DFT results

Within HSE06@PBE, In6GaAlN8 (P3m1) is found to have a calculated E_gap of 1.3 eV.

tetragonal CCsPTi2 (P4mm, No. 99) was studied in WC, where its calculated E_gap equals 0.0 eV.

GeSi5 (C2/m) (-3% uniaxial strain along [010]) was studied in r²SCAN0, where its calculated E_gap equals 1.3 eV.

Within DFT-r2SCAN, monoclinic Al3As8B5 (Cm, No. 8) is found to have a calculated E_gap of 0.0 eV.

Within HSE03, hexagonal HfMoS4 (P-6m2, No. 187) is found to have a calculated E_gap of 0.0 eV.

Within PBE+D3(BJ), tetradymite-type Sb2SeTe2 ((0001) in-plane biaxial strain of +3%) is found to have a calculated E_gap of 0.0 eV. Measurements on unstrained Sb2SeTe2 (R-3m) find a band gap of 0.34 eV (296 K, optical transmission).

cubic CsPbBr3 (Pm-3m) (+1.5% biaxial strain in the (001) plane) was studied in GW (G0W0 from PBE), where its calculated E_gap equals 2.3 eV.

orthorhombic LiNbO3 (lithium metaniobate) (Pnma, No. 62) was studied in HSE06@PBE, where its calculated E_gap equals 4.1 eV. Experimentally, LiNbO3 (ferroelectric, R3c) has an optical gap of 3.78 eV (direct, optical absorption).

Within HSEsol, trigonal As3GaIn5P3 (P3m1, No. 156) is found to have a calculated E_gap of 0.7 eV.

cubic NbPtRu2 (Fm-3m, No. 225) was studied in DFT (LDA), where its calculated E_gap equals 0.0 eV.

rhombohedral Au2Sr3 (R-3, No. 148) was studied in DFT-PBEsol, where its calculated E_gap equals 0.0 eV.

L10 FePd (P4/mmm) was studied in DFT-PBEsol, where its calculated E_gap equals 0.0 eV.

Within RPBE, rhombohedral ordered In1.5Ga0.5O3 (R3, No. 146) ((0001) in-plane biaxial strain of +1.5%) is found to have a calculated E_gap of 1.4 eV.

stishovite (silicon(IV) oxide) (P42/mnm, No. 136) was studied in DFT-PBEsol, where its calculated E_gap equals 5.2 eV. Measurements on it find an optical gap of 8.75 eV (single crystal, 290 K, optical absorption threshold).

hexagonal C2SiZr (P63mc, No. 186) was studied in HSE06@PBE, where its calculated E_gap equals 1.6 eV.

Within DFT-PBEsol, Hf3ZrO8 (P-4m2) (+3% biaxial strain in the (100) plane) is found to have a calculated E_gap of 4.2 eV.